{"formula": "cubic boron phosphide", "experiment": "volume 11.77 Å³/atom (diffraction)", "xc": "DFT (LDA)", "average volume per atom [Å³/atom]": 11.3}
{"formula": "alpha-PbO2-type tin dioxide", "sg": "Pbcn, orthorhombic", "experiment": "SnO2 (rutile, P42/mnm): highest zone-centre phonon 779.2 cm⁻¹ (powder, Raman)", "xc": "DFT (r2SCAN)", "remark": "without LO-TO splitting", "highest Γ-point phonon frequency [cm-1]": 744}
{"formula": "Pt6Zn2N", "sg": "P4/mmm, tetragonal", "xc": "SevenNet-0 (machine-learned potential)", "remark": "doubtful: it relaxed to a cell whose proportions differ from the given one's by over 8%", "G_H [GPa]": 53.79, "Young's modulus (Voigt–Reuss–Hill average) [GPa]": 151.7, "single-crystal elastic constant C11 [GPa]": 574.7, "single-crystal elastic constant C12 [GPa]": 272.1, "single-crystal elastic constant C13 [GPa]": 168.3, "single-crystal elastic constant C33 [GPa]": 315.5}
{"formula": "Cs2Nb2TeSSe4", "sg": "P1, triclinic", "xc": "PET-MAD-S 1.6 (machine-learned potential)", "remark": "without LO-TO splitting", "highest Γ-point phonon frequency [cm-1]": 396}
{"formula": "CsYO2", "sg": "R-3m, rhombohedral", "xc": "PET-MAD-S 1.6 (machine-learned potential)", "single-crystal elastic constant C44 [GPa]": 25.23, "polycrystalline Poisson's ratio ν (Hill average)": 0.268, "longitudinal wave velocity of the polycrystalline aggregate [km s⁻¹]": 5.015, "polycrystalline transverse sound velocity [km s⁻¹]": 2.824, "θ_D^el [K]": 353.4}
{"formula": "PbCd2SSe2", "sg": "P-3m1, trigonal", "xc": "PET-MAD-S 1.6 (machine-learned potential)", "G_H [GPa]": 26.25, "Young's modulus (Voigt–Reuss–Hill average) [GPa]": 69.11, "single-crystal elastic constant C11 [GPa]": 93.82, "single-crystal elastic constant C12 [GPa]": 46.44, "single-crystal elastic constant C13 [GPa]": 46.61, "single-crystal elastic constant C33 [GPa]": 97.26}
{"formula": "TaNbNi", "sg": "Ima2, orthorhombic", "xc": "HISS", "average volume per atom [Å³/atom]": 15.4}
{"formula": "Y2Se2Te", "sg": "Immm, orthorhombic", "xc": "PET-OMAD-S+D3(BJ) (machine-learned potential)", "remark": "without LO-TO splitting", "highest Γ-point phonon frequency [cm-1]": 208}
{"formula": "CaCoSn", "sg": "P4/nmm, tetragonal", "xc": "MACE-MPA-0 (machine-learned potential)", "G_H [GPa]": 25.22, "Young's modulus (Voigt–Reuss–Hill average) [GPa]": 63.70, "single-crystal elastic constant C11 [GPa]": 88.13, "single-crystal elastic constant C12 [GPa]": 24.79, "single-crystal elastic constant C13 [GPa]": 26.52, "single-crystal elastic constant C33 [GPa]": 72.48}
{"formula": "Ge3Sn3S4Se2", "sg": "P3m1", "xc": "PET-OMat-S (machine-learned potential)", "single-crystal elastic constant C44 [GPa]": 22.98, "polycrystalline Poisson's ratio ν (Hill average)": 0.281, "longitudinal wave velocity of the polycrystalline aggregate [km s⁻¹]": 3.438, "polycrystalline transverse sound velocity [km s⁻¹]": 1.898, "θ_D^el [K]": 217.8}
{"formula": "K2Mg2Si2O7", "sg": "P-31m, trigonal", "xc": "SCAN0", "calculated electronic band gap [eV]": 8.23}
{"formula": "PdAg3", "sg": "I4/mmm, tetragonal", "xc": "DFT (LDA)", "density of states N(E) averaged over approximately E_F ± 0.2 eV [states/eV per atom]": 0.279, "total energy with respect to the Pm-3m structure [meV atom⁻¹]": 0.47}
{"formula": "K2NiF4-type Rb2MgF4", "sg": "I4/mmm", "xc": "LDA+SOC", "calculated electronic band gap [eV]": 6.17}
{"formula": "silica", "sg": "P2_1/c, monoclinic", "experiment": "SiO2 (P42/mnm): optical gap 8.75 eV (single crystal, 290 K, optical absorption threshold)", "xc": "DD-r2SCANH", "calculated minimum vertical band gap [eV]": 10.48}
{"formula": "MgYZn2Ga", "sg": "I-4m2", "xc": "DFT (LDA)", "density of states N(E) averaged over approximately E_F ± 0.2 eV [states/eV per atom]": 0.452}
{"formula": "HgZn4SeTe4", "sg": "Cm, monoclinic", "case": "ε_biax = +1.5% in the (001) plane", "xc": "DSH", "calculated electronic band gap [eV]": 1.61}
{"formula": "LaNiB2", "sg": "Amm2", "xc": "DFT-PBEsol", "average volume per atom [Å³/atom]": 15.0}
{"formula": "LaCu3Si", "sg": "P4mm, tetragonal", "xc": "hybrid DFT (HSE06)", "calculated electronic band gap [eV]": 0.00}
{"formula": "CuPt-ordered GaP0.5As0.5", "sg": "R3m, rhombohedral", "experiment": "GaP0.5As0.5 (alloy, F-43m): electron mobility 250 cm²/(V s) (single crystal, film, 1.5e+17 carriers per cm³, 300 K, epitaxial, n-type, Se, Te or Sn doped)", "xc": "PBEsol on HSE06 bands with spin–orbit coupling", "directionally averaged electron mobility at 300 K [cm²/Vs]": 1607, "electron mobility in the ab plane at 300 K [cm²/Vs]": 1833, "300 K electron mobility along the crystallographic c-axis [cm²/Vs]": 1155, "mean μ_e in the strained plane at 300 K [cm²/Vs]": 1833, "electron mobility μ_e normal to the strain plane at 300 K [cm²/Vs]": 1155, "directionally averaged hole mobility at 300 K [cm²/Vs]": 465.2}
{"formula": "GeO2", "sg": "Ibam", "experiment": "GeO2 (P42/mnm): electronic permittivity 4.4 (along c); GeO2 (phase not stated): refractive index 2.016 (at 589 nm, cation coordination 6, mean if anisotropic)", "xc": "DFT (r2SCAN)", "wavenumber of the lowest-lying optical phonon at the Brillouin zone centre (negative if imaginary) [cm-1]": -90.80, "relative permittivity ε_r (electronic contribution, averaged over directions)": 2.790, "direction-averaged n(0)": 1.670}
{"formula": "Hf5InPt4", "sg": "C2/m", "xc": "hybrid DFT (HSE06)", "density of states N(E) averaged over approximately E_F ± 0.4 eV [states/eV per atom]": 0.500, "ΔH_mix relative to Hf3Pt2 (P-3m1) and In3Pt2 (P-3m1) [meV atom⁻¹]": -93.29}
{"formula": "Pd3CuAu2In6", "sg": "R-3", "xc": "OFR2", "average volume per atom [Å³/atom]": 20.4}
{"formula": "TaNb2C2", "sg": "R-3m, rhombohedral", "xc": "hybrid DFT (HSE06)", "density of states N(E) averaged over approximately E_F ± 0.2 eV [states/eV per atom]": 0.266}
{"formula": "Ti2Si2O7", "sg": "C2/m, monoclinic", "xc": "DFT (r2SCAN)", "remark": "doubtful: it relaxed to a cell whose proportions differ from the given one's by over 8%", "enthalpy of formation [eV per atom]": -3.05}